We ran PBE0@PBE on Rb2SrPbBr6 (P21/c) (under uniaxial strain of -2.4% in the [100] direction) and found that its calculated lowest direct bandgap is 4.015 eV.
We ran GW (G₀W₀@PBE) on GaInN2 (C2/m) and found that its calculated lowest direct bandgap is 1.133 eV. When In0.5Ga0.5N (alloy, wurtzite, P63mc) is measured, the band gap is 1.75 eV (film, 295 K, optical absorption).
We ran HSE06@PBE on a nanosheet of Sn4S3Se (in-plane strain: +2.25%, biaxial) and found that its calculated lowest direct bandgap is 1.607 eV.
When zinc-blende BP (F-43m) is calculated with PBEsol, the calculated lowest direct bandgap is 3.379 eV. Experiment gives BP (F-43m) a smallest direct gap of 4.25 eV (film, photo- and electroreflectance).
When Sn2GeSeTe2 (P-3m1) is calculated with HSE06, the calculated lowest direct bandgap is 0.267 eV.
We ran HSE06@PBE on rutile GeO2 and found that its calculated lowest direct bandgap is 3.414 eV. When it is measured, the band gap is 4.68 eV (rutile, 10 K, optical absorption).
When CdZnSSe (P3m1) (+2% biaxial (0001) strain at constant perpendicular cell length) is calculated with HSE06@PBE, the calculated lowest direct bandgap is 1.889 eV. In experiments on Cd0.5Zn0.5S0.5Se0.5 (wurtzite, P63mc), the band gap is 2.43 eV (film, 300 K, optical transmission).
We ran B3LYP on La2ScAlO6 (P-6m2) and found that its calculated lowest direct bandgap is 5.310 eV.
When Ga5Al5C6N2 (P3m1) (+1.8% shear strain between [11-20] and [1-100]) is calculated with PBEsol, the calculated lowest direct bandgap is 0.914 eV.
When SrAl6ZrO12 (C2) is calculated with r2SCAN, the calculated lowest direct bandgap is 3.763 eV.
When SnGeO4 (Cmmm) (+2% biaxial (001) strain at constant perpendicular cell length) is calculated with GW (G₀W₀@PBE), the calculated lowest direct bandgap is 2.092 eV.
When InGaO3 (Cm) (uniaxial [010] strain of +3%, laterally clamped) is calculated with PBEsol, the calculated lowest direct bandgap is 1.141 eV. Experimentally, unstrained InGaO3 (β-Ga2O3 type, C2/m) has a band gap of 3.3 eV (approximate).
We ran HSE06@PBE on ZrSi2O6 (C222) and found that its calculated lowest direct bandgap is 7.017 eV.
When BeY3PS4 (P-43m) (under biaxial strain of -4.5% in the (001) plane) is calculated with PBE0@PBE, the calculated lowest direct bandgap is 2.989 eV.
We ran PBEsol on Ba3ZrSn2O9 (P4/mmm) and found that its calculated lowest direct bandgap is 1.867 eV.
When tetragonal AgGaS2 (under biaxial strain of +2% in the (001) plane) is calculated with PBE0@PBE, the calculated lowest direct bandgap is 2.653 eV. Experiment gives unstrained AgGaS2 (I-42d) a band gap of 2.7 eV.
We ran HSE06@PBE on SrPbZrHfO6 (I-4) and found that its calculated lowest direct bandgap is 4.893 eV.
When a nanosheet of CdCl2 (ε_yy = +3%, other strain components zero, y in-plane and ⊥ shortest lattice vector) is calculated with HSE06, the calculated lowest direct bandgap is 5.206 eV.
We ran vdW-DF-cx on CrSi2 (P6422) (at 1.5 GPa) and found that its calculated lowest direct bandgap is 0.527 eV. Experiment gives CrSi2 (P6222) at ambient pressure a smallest direct gap of 0.67 eV (optical absorption).
When LiCdPO4 (I-4) (under biaxial strain of -0.8% in the (110) plane) is calculated with HSE06@PBE, the calculated lowest direct bandgap is 5.466 eV.
We ran r2SCAN on BiSbS3 (C2) (under biaxial strain of +1.2% in the (100) plane) and found that its calculated lowest direct bandgap is 1.803 eV.
We ran GLLB-SC on Ta2O5 (Pmm2) and found that its calculated lowest direct bandgap is 4.830 eV. In experiments on Ta2O5 (Amm2), the band gap is 4.0 eV (powder, diffuse reflectance).
We ran GW (G₀W₀@PBEsol) on Ga2PBr (R3m) and found that its calculated lowest direct bandgap is 1.901 eV.
When Cs2S (P63/mmc) is calculated with HSE06@PBE, the calculated lowest direct bandgap is 3.187 eV.